Computed values

Within GW (G₀W₀@r²SCAN), Al₃N₂P (space group #36) (in the Ga₃N₂P lattice) is found to have a theoretical minimum direct band gap of 4.092 eV.
Within HSE06, Mg4Nb2O9 (space group P321) (P321 order with 50% unlike pairs) is found to have a theoretical minimum direct band gap of 1.630 eV and a ΔE vs. P3̄c1 order of 149.6 meV atom⁻¹.
ordered PbMgS₀.₅Se₁.₅ (space group #99) ((110)-plane biaxial strain: +3%) was studied in HSE06, where its theoretical minimum direct band gap equals 1.682 eV, its strain energy equals 12.36 meV atom⁻¹ and its half-trace of the in-plane stress tensor (compression negative) equals 2.317 GPa.
ScAsS₄ (space group #82) was studied in HISS+SOC, where its theoretical minimum direct band gap equals 2.926 eV and its harmonic average of the effective mass of holes over crystal directions equals 1.698 m_e.
Within HSE06, Cd₂Mg₄S₅Se (space group #156) ([112̄0], [0001] shear strain component = +3%) is found to have a theoretical minimum direct band gap of 2.280 eV, a harmonic average of the effective mass of holes over crystal directions of 0.499 m_e, a strain energy of 1.166 meV atom⁻¹ and a τ_shear of 0.514 GPa.
Within PBEsol+D3(BJ), Ag₈SF₆ (space group #148) (remark: doubtful: the gap is so narrow that the bands may be crossed or inverted) is found to have a theoretical minimum direct band gap of 0.259 eV.
Na₂UF₈ (space group #139) ((001)-plane biaxial strain: +1.2%) was studied in DD-r²SCANH, where its theoretical minimum direct band gap equals 8.346 eV.
Pb₂Hg₂ZnTe₅ (space group #119) was studied in mTASK, where its theoretical minimum direct band gap equals 1.272 eV.
Ba₂LuTaO₆ (space group #123) was studied in HSE06@PBE, where its theoretical minimum direct band gap equals 2.816 eV.
C₄H₁₀N₄S₂ (space group #2) (pressurized to 4 GPa) was studied in r²SCAN+D3(BJ), where its theoretical minimum direct band gap equals 3.606 eV.
Pb₃SeTe₂ (space group #15) was studied in HSE06, where its theoretical minimum direct band gap equals 1.047 eV.
Within HSE06+D3, CO2 (space group Pnma) is found to have a theoretical minimum direct band gap of 8.440 eV and a harmonic average of the effective mass of holes over crystal directions of 3.984 m_e.
Within HSE06, Ta₄Fe₂NiPdSn₄ (space group #82) is found to have a theoretical minimum direct band gap of 1.427 eV and a harmonic average of the effective mass of holes over crystal directions of 1.364 m_e.
Br (space group #12) was studied in HSE06+D3(BJ), where its theoretical minimum direct band gap equals 1.676 eV.
Within HISS, alpha-MoTe₂ is found to have a theoretical minimum direct band gap of 1.420 eV. When MoTe2 (P63/mmc) is measured, the smallest direct gap is 1.06 eV (roughly, as the A exciton's energy, at an unstated temperature, by spectroscopic ellipsometry, on exfoliated multilayer flakes).
Within HSE06+D3, C₁₆H₈N₂ (space group #2) (pressurized to 2 GPa) is found to have a theoretical minimum direct band gap of 2.036 eV and a harmonic average of the effective mass of holes over crystal directions of 2.148 m_e.
Within HSEsol, a sheet of InI3 is found to have a theoretical minimum direct band gap of 2.897 eV and a harmonic average of the effective mass of holes over crystal directions of 0.607 m_e.
Within TM, SrGa₂P₂ (space group #194) (remark: doubtful: the gap is so narrow that the bands may be crossed or inverted) is found to have a theoretical minimum direct band gap of 0.770 eV.
RbKAgSb (space group P-6m2) was studied in B1WC, where its theoretical minimum direct band gap equals 0.411 eV.
ordered K₀.₅Na₀.₅CuTe₀.₅Se₀.₅ (space group #164) was studied in HSEsol, where its theoretical minimum direct band gap equals 0.768 eV.
Within TASK, Cd₆S₅Se (space group #160) (pressurized to 2 GPa) is found to have a theoretical minimum direct band gap of 2.309 eV.
MgAg₂ZrSe₄ (space group #82) ((001)-plane biaxial strain: +1.2%) was studied in M06-SX, where its theoretical minimum direct band gap equals 3.433 eV and its harmonic average of the effective mass of holes over crystal directions equals 1.038 m_e.
SnTeS₄ (space group #2) was studied in rev-vdW-DF2, where its theoretical minimum direct band gap equals 0.787 eV.
Within GLLB-SC, fergusonite YNbO4 (space group C2/c) is found to have a theoretical minimum direct band gap of 6.521 eV. Experiment gives it a band gap of 4.55 eV (monoclinic fergusonite, powder, UV-vis diffuse reflectance).
GaVO₄ (space group #12) was studied in PBEsol, where its theoretical minimum direct band gap equals 2.344 eV.
Within HSE06, In₅AlP₄As₂ (space group #156) ((112̄0) in-plane biaxial strain of +3%, no out-of-plane cell relaxation) is found to have a theoretical minimum direct band gap of 0.545 eV, a strain energy of 22.12 meV atom⁻¹ and a half-trace of the in-plane stress tensor (compression negative) of 4.314 GPa.
Within HSEsol, Lu₂S₃ (space group #62) (uniaxial strain ε = +2% along [001]) is found to have a theoretical minimum direct band gap of 1.469 eV.
Within OFR2, Sr₂PbH₈ (space group #12) is found to have a theoretical minimum direct band gap of 1.679 eV.
C₅H₅Cl₃Ti (space group #11) (pressurized to 0.5 GPa) was studied in r²SCAN+D3(BJ), where its theoretical minimum direct band gap equals 2.785 eV.
monoclinic Ga₂Se₃ ([100], [010] shear strain component = +5.4%) was studied in r2SCAN, where its theoretical minimum direct band gap equals 1.561 eV. Experimentally, unstrained Ga2Se3 (β, Cc) has a band gap of 1.98 eV (300 K, electrical).
C₂H₆Se₆ (space group #14) was studied in HSE06+D3(BJ), where its theoretical minimum direct band gap equals 1.048 eV and its harmonic average of the effective mass of holes over crystal directions equals 1.700 m_e.
Co4AsP3O4 (space group Cm) was studied in evGW0@r²SCAN, where its theoretical minimum direct band gap equals 1.489 eV.